Compound & Space group & Case & Functional & Remark & Computed band gap [eV] & observed \\
\hline
InGaSSe & P3m1, trigonal & (0001)-plane biaxial strain: +2.4% & LDA & doubtful: the gap is so narrow that the bands may be crossed or inverted & 0.07 & - \\
yttrium scandium gallium nitride YScGaN3 & P3m1, trigonal & - & HSE03 & - & 1.61 & - \\
half-Heusler HfPtGe & - & - & LDA+SOC & - & 0.76 & - \\
ScGe2SbTe5 & P3m1, trigonal & +2.25% shear, axes [11-20] and [0001] & LDA & - & 0.37 & - \\
WMoS3Se & P3m1, trigonal & (0001)-plane biaxial strain: +0.5% & GW (G₀W₀@LDA) & doubtful & 1.14 & - \\
Cd2SSe & P4/nmm, tetragonal & 1.5 GPa & rVV10 & - & 0.00 & - \\
MgSn5O6 & Pm & at 5 GPa & PBE+D3(BJ) & - & 0.45 & - \\
magnesium zinc oxide MgZnO2 & R3m, rhombohedral & (10-10)-plane biaxial strain: -1.5% & HSE06@PBE & - & 3.46 & Mg0.5Zn0.5O (alloy): band gap = 4.5 eV (film) \\
PZT 50/50 (Pb2ZrTiO6) & P4mm, tetragonal & (100)-plane biaxial strain: -1% & PBEsol & - & 2.25 & - \\
hexagonal chromium disilicide & - & +2.4% strain along [0001], no Poisson relaxation & HSEsol & - & 1.39 & unstrained CrSi2 (P6222): band gap = 0.3 eV (300 K) \\
GeSiO4 & Pmn21, orthorhombic & +3% shear, axes [001] and [100] & LDA & - & 2.94 & - \\
In4PAs2Sb & Cm & -1.5% biaxial strain in the (001) plane & PBEsol & - & 0.00 & - \\
lithium zinc tin sulfide Li2ZnSnS4 & I-42m, tetragonal & - & HSE06@PBE & - & 2.74 & Li2ZnSnS4 (phase not stated): band gap = 2.87 eV \\
SnSi2 & Cm & - & HSEsol & - & 0.50 & - \\
BiTaPI & P3m1, trigonal & - & PBE & - & 0.00 & - \\
indium gallium aluminum nitride In2GaAl3N6 & Cm, monoclinic & (001)-plane biaxial strain: +0.75% & HSE06@PBE & - & 2.52 & - \\
hafnium molybdenum oxide HfMoO5 & Pmn21, orthorhombic & 4 GPa & HSE06@PBE & - & 2.35 & - \\
Li-Ag-Bi compound Li2AgBi & Fm-3m, cubic & - & RPBE & - & 0.00 & - \\
cadmium zinc selenide CdZnSe2 & R3m, rhombohedral & (0001)-plane biaxial strain: +3% & HSE06@PBE & - & 1.45 & unstrained CdZnSe2 (alloy, F-43m): band gap = 2.1 eV (experimental value quoted from Adachi's 2009 compilation) \\
GeY2Sb2Te7 & P3m1 & - & HSE06@PBE & - & 0.77 & - \\
In2PAs & R3m, rhombohedral & - & r2SCAN & - & 0.45 & - \\
VNbMo2O10 & P4mm & +1.2% shear strain between [001] and [100] & PBEsol & - & 0.00 & - \\
LiZnP & F-43m & +0.75% uniaxial strain along [110] & HSE06@PBE & - & 1.90 & unstrained LiZnP (half-Heusler, F-43m): band gap = 2.04 eV \\
cobalt silver telluride CoAgTe4 & P2/m, monoclinic & (001)-plane biaxial strain: -0.75% & rev-vdW-DF2 & - & 0.00 & - \\